Calculated properties

Task: estimate the DFT (PBEsol) result for GdOF (P4/nmm).
Answer: volume 12.0 Å³/atom

Task: estimate the r2SCAN+SOC result for tetragonal CuGaI4 (I-4, No. 82) (at 0.5 GPa).
Answer: volume 36.1 Å³/atom
Measurements on CuGaI4 (I-4) at ambient pressure find a volume of 35.91 Å³/atom (diffraction).

Q: What does DFT-LDA give for tetragonal GaKO2 (I-42d, No. 122)?
A: The volume is 14.6 Å³/atom.
In the lab, GaKO2 (Pbca) shows a volume of 15.07 Å³/atom (diffraction).

Q: What does BLYP give for tetragonal CuGa2Hf (P4/mmm, No. 123)?
A: The volume is 16.9 Å³/atom.